[rVV10] VNICl₃ (P1̄, no. 2): enthalpy of formation = -0.88 eV atom⁻¹
[GGA-PBEsol] Hf-Zr-Mo-Au compound HfZrMoAu (F4̄3m, no. 216): Debye temperature (elastic) = 263.6 K
[HSE] Hf-Cu-Al compound HfCuAl (P4/nmm, no. 129): B0 = 117 GPa
[PET-OMat-S (machine-learned potential)] vanadium cobalt silicide (V₂CoSi₂) (Immm, no. 71): arithmetic mean of the Voigt and Reuss shear moduli = 118.0 GPa, Young's modulus E in the Hill approximation = 294.0 GPa, ν_VRH = 0.246, polycrystalline longitudinal sound velocity = 7.830 km/s, transverse wave speed cT in a polycrystalline solid = 4.545 km/s, Debye temperature (elastic) = 645.0 K
[DFT-LDA] titanium nitride (Ti₄N) (Pm3̄m, no. 221), cell parameters taken from Zr₄N: DOS within ~0.2 eV of EF = 1.434 states/eV per atom, maximum site-projected spin moment = 0.000 μ_B
[HSE] cesium mercury lead sulfide (Cs₂Hg₃Pb₂S₈) (P1̄, no. 2): V/N = 32.4 Å³/atom
[r²SCAN] tantalum niobium germanide (TaNbGe) (I4mm, no. 107), cell parameters taken from TaNbSn: average nearest-neighbor distance = 2.924 angstrom, ⟨dNN⟩ (Ge site, 10-fold coordination) = 2.948 angstrom
[SG4] sodium copper sulfide (NaCuS) (P6̄m2, no. 187): V/N = 17.8 Å³/atom
[optB88-vdW] MgHfN2 (Pnma): V/N = 13.3 Å³/atom
[r²SCAN] Ag₂S₃Mo₃O₁₆ (C2, no. 5): average distance from the S site to its first coordination shell = 1.633 angstrom
[r²SCAN] MgGa₂GeN₄ (Pmm2, no. 25): lattice parameter along the a axis = 3.183 angstrom, lattice parameter b = 6.480 angstrom, lattice constant c = 4.507 angstrom, D_calc = 5.223 g/cc, average nearest-neighbor distance = 1.884 angstrom
[GGA-PBEsol] CdSnGeZnS₄ (Pm, no. 6): computed band-gap energy = 0.64 eV
[GGA-PBEsol] magnesium molybdenum nitride (Mg₃MoN₄) (Pmn2₁, no. 31): V/N = 12.8 Å³/atom
[HSE] scandium nitride (ScN) (P6̄m2, no. 187): computed band-gap energy = 0.96 eV [experimental value: ScN (rock salt, Fm-3m): band gap = 1.2 eV (ARPES)]
[HSE] Ta-Rh compound TaRh (P2₁/m, no. 11): DOS within ~0.4 eV of EF = 0.533 states/eV per atom
[GGA-PBEsol] RbPbIrH6 (P3m1): B0 = 19 GPa
[r²SCAN] alpha′-Ga₂S₃ (Cc, no. 9), ε_[010] = -1.5%, uniaxial: E_strained − E_unstrained = 0.891 meV per atom, σ_uniaxial (tensile > 0) = -0.862 GPa
[PET-OMat-S (machine-learned potential)] magnesium platinum palladium germanide (Mg₄PtPdGe₂) (P6̄m2, no. 187): lowest zone-center optical phonon frequency (negative if imaginary) = 65.76 cm-1
[PET-MAD-S 1.6 (machine-learned potential)] CuAgGeS₂Te (Cm, no. 8), +3% (010) biaxial strain, out-of-plane dimension fixed: E_strained − E_unstrained = 16.12 meV per atom, direction-averaged in-plane stress σip (positive for tension) = 3.505 GPa
[HSE] tin lead telluride (Sn₂PbTe₃) (P6₃22, no. 182) (remark: doubtful: the cell and its end members may not have kept one structure): enthalpy of mixing ΔH_mix from the P63/mmc end members PbTe and SnTe = 3.992 meV per atom
[SevenNet-l3i5 (machine-learned potential)] Li3AgCl4 (R3m): V/N = 22.7 Å³/atom
[GW (G0W0 from r2SCAN)] xenotime YPO₄ (I4₁/amd, no. 141): computed band-gap energy = 8.75 eV [experimental value: optical gap = 8.55 eV (powder, 7 K, exciton peak in VUV luminescence excitation spectrum)]
[GGA-PBEsol] MgAg₂SiTe₄ (I4̄2m, no. 121), biaxially strained by -3% in the (100) plane: E_strained − E_unstrained = 7.130 meV per atom, direction-averaged in-plane stress σip (positive for tension) = -1.247 GPa
[r²SCAN] Zn-Cu compound Zn₂Cu (P4/nmm, no. 129), biaxially strained by -3.6% in the (001) plane: V/N = 13.0 Å³/atom